DFT results

r²SCAN gives Y3Au3Ag3Al2Ga (Imm2, #44) (remark: without LO-TO splitting) a highest Γ-point phonon frequency of 220 cm⁻¹.
HSE06 gives delta1-molybdenum mononitride (remark: without LO-TO splitting) a highest Γ-point phonon frequency of 523 cm⁻¹.
rev-vdW-DF2 gives ZrPtGa (P63/mmc) (+1.5% uniaxial strain along [11-20]) (remark: without LO-TO splitting) a highest Γ-point phonon frequency of 256 cm⁻¹.
Hartree-Fock predicts that RbCd2BO3BrCl (R3, #146) (remark: without LO-TO splitting) has a highest Γ-point phonon frequency of 1318 cm⁻¹.
PET-OMat-S (machine-learned potential) predicts that CrMn2Ga (Fm-3m, #225) (+2.4% biaxial strain in the (001) plane, other dimensions held) (remark: without LO-TO splitting) has a highest Γ-point phonon frequency of 251 cm⁻¹.
SOGGA predicts that Sc2YAl2N5 (R3m) (+3% biaxial strain in the (0001) plane) (remark: without LO-TO splitting) has a highest Γ-point phonon frequency of 658 cm⁻¹.
HSE06 predicts that SrMn2H6 (P6/mmm, #191) (remark: without LO-TO splitting) has a highest Γ-point phonon frequency of 1342 cm⁻¹.
PET-OMat-S (machine-learned potential) gives MnSTe (F-43m) (remark: without LO-TO splitting) a highest Γ-point phonon frequency of 427 cm⁻¹.
r²SCAN gives AgHgAlTe3 (Cm, #8) (remark: without LO-TO splitting) a highest Γ-point phonon frequency of 322 cm⁻¹.
PBEsol gives NaIrF6 (R-3m, #166) (remark: without LO-TO splitting) a highest Γ-point phonon frequency of 654 cm⁻¹.
PET-OMat-S (machine-learned potential) predicts that Mg2SeTe (R-3m) (+1% uniaxial strain along [1-100], other dimensions held) (remark: without LO-TO splitting) has a highest Γ-point phonon frequency of 292 cm⁻¹.
PBEsol gives Cd3SnS3Te (R3m, #160) (remark: without LO-TO splitting) a highest Γ-point phonon frequency of 267 cm⁻¹.
PBEsol predicts that CaGaAlS4 (P4/nbm, #125) (remark: without LO-TO splitting) has a highest Γ-point phonon frequency of 487 cm⁻¹.
SevenNet-l3i5 (machine-learned potential) predicts that Rh3Sn (I4/mmm, #139) (-3% biaxial strain in the (100) plane, other dimensions held) (remark: without LO-TO splitting) has a highest Γ-point phonon frequency of 223 cm⁻¹.
r²SCAN gives CuGeF6 (P-1, #2) (-0.5% biaxial strain in the (001) plane) (remark: without LO-TO splitting) a highest Γ-point phonon frequency of 658 cm⁻¹.
vdW-DF-cx predicts that tetrafluorogermane (GeF4) (I-43m, #217) (at 2 GPa) (remark: without LO-TO splitting) has a highest Γ-point phonon frequency of 705 cm⁻¹.
r²SCAN gives BaI2 (P-62m) (remark: without LO-TO splitting) a highest Γ-point phonon frequency of 104 cm⁻¹.
rVV10 predicts that Hg2Te2Se3S (Cm) (+1.5% biaxial strain in the (001) plane, other dimensions held) (remark: without LO-TO splitting) has a highest Γ-point phonon frequency of 270 cm⁻¹.
PBEsol gives rock salt strontium monoxide (Fm-3m, #225) (-1.6% uniaxial strain along [111]) (remark: without LO-TO splitting) a highest Γ-point phonon frequency of 211 cm⁻¹. In experiments on unstrained SrO (Fm-3m), the highest zone-centre phonon is 227 cm⁻¹ (infrared dielectric response).
MACE-MPA-0 (machine-learned potential) predicts that Ti5Pb (Cmmm, #65) (remark: without LO-TO splitting) has a highest Γ-point phonon frequency of 217 cm⁻¹.
r²SCAN gives Ti2Pt2TlSb (I-42d, #122) (remark: without LO-TO splitting) a highest Γ-point phonon frequency of 256 cm⁻¹.
HSE06 gives copper sulphate (CuSO4) (I-4, #82) (on the lattice of AgSO4) (remark: doubtful: the cells may be in different spin or electronic states, so their differences needn't come from the stated change; without LO-TO splitting) a highest Γ-point phonon frequency of 1100 cm⁻¹. Experiment gives unstrained CuSO4 (Pnma) a highest zone-centre phonon of 1195 cm⁻¹ (powder, Raman).
rVV10 predicts that elemental nitrogen (N) (P6_3/mmc, #194) (remark: without LO-TO splitting) has a highest Γ-point phonon frequency of 2414 cm⁻¹. Experimentally, N2 (Pa-3) has a highest zone-centre phonon of 2328 cm⁻¹ (Raman).
PBEsol predicts that Ti2CuPd5 (I4/mmm, #139) (-1.2% biaxial strain in the (001) plane) (remark: without LO-TO splitting) has a highest Γ-point phonon frequency of 256 cm⁻¹.